Calculated properties

hafnium(III) nitride (P6₃/mmc); DFT-PBEsol; calculated VBM–CBM gap: 0.00 eV [experiment: HfN (Fm-3m): band gap = 0 eV (a metal, no gap)]
Sn₃Ca₄Sr₄Ge (Pm); revTPSS; calculated VBM–CBM gap: 0.30 eV
ZnMgO₂ (P3m1), (112̄0) facet, 9.9 Å film; DFT-HSE06; calculated VBM–CBM gap: 3.67 eV [experiment: Mg0.5Zn0.5O (alloy): band gap = 4.5 eV (film, metastable solid solution)]
Cd₂MgSeTe₂ (Cm), (0 1 0) facet, 9.0 Å film; HSE06@PBE; calculated VBM–CBM gap: 2.52 eV
γ-tellurium(IV) oxide (P2₁2₁2₁); DFT-PBE; calculated VBM–CBM gap: 2.89 eV [experiment: TeO2 (α, P41212): optical gap = 3.75 eV]
AuNa₂ (I4/mcm), (1 0 1) facet, 6.5 Å film; DFT-PBEsol; calculated VBM–CBM gap: 0.00 eV
In₄AsP₂Sb (I4̄2m); DFT-HSE06; calculated VBM–CBM gap: 0.69 eV
Ni₃Sb₄ (C2/m), (0 0 1) facet, 5.2 Å film; DFT-PBEsol; calculated VBM–CBM gap: 0.00 eV
NiCo₃YB (P6/mmm); TPSS; calculated VBM–CBM gap: 0.00 eV
CaCH2O3Cl (C2/m); DFT-r2SCAN; calculated VBM–CBM gap: 3.96 eV
Hg₄S₂SeTe (Cm), (0 1 0) facet, 6.5 Å film; DFT-PBEsol; calculated VBM–CBM gap: 0.78 eV
wurtzite cadmium(II) telluride (P6₃mc), (101̄0) facet, 7.9 Å film; HSE06@PBE; calculated VBM–CBM gap: 2.11 eV [experiment: CdTe (P63mc): band gap = 1.47 eV (film, UV-Vis absorption)]
GeHf2O6 (C2); PW91; calculated VBM–CBM gap: 4.14 eV
SnGe₃Se₄ (Pm); DFT-r2SCAN; calculated VBM–CBM gap: 0.73 eV
AlGaTe₂ (P3m1), nanosheet, 1 layer; HSE06@PBE; calculated VBM–CBM gap: 2.48 eV
PbSnSSe (P3m1); HSE03 (remark: doubtful: so small a gap may close between the k-points); calculated VBM–CBM gap: 0.04 eV